Computed values

BaSe2 (I4/mcm) by AM05 => computed bandgap 0.82 eV
Sc₂NiZnSi₂ (Pmm2) by HSE => computed bandgap 0.00 eV
moganite (SiO₂) (C2/c), (100) plane strained biaxially by +3% by r²SCAN => computed bandgap 6.39 eV; vs observed: unstrained SiO2 (quartz, P3121): band gap 9.0 eV (approximate)
YHTeSe (Pm) by M08-SO => computed bandgap 3.71 eV
Ga₃P₂Sb (I4̄m2) by HSE => computed bandgap 1.24 eV; vs observed: Ga3P2Sb (alloy, F-43m): band gap 1.7 eV (film, spectroscopic ellipsometry)
Sn₃C (R3̄m) by HSEsol => computed bandgap 0.00 eV
L12 Ni₃Ge (Pm3̄m) by r2SCAN+rVV10 => computed bandgap 0.00 eV
MoAs₂ (C2/m) by GGA-PBEsol => computed bandgap 0.00 eV; vs observed: band gap 0 eV (a metal, no gap)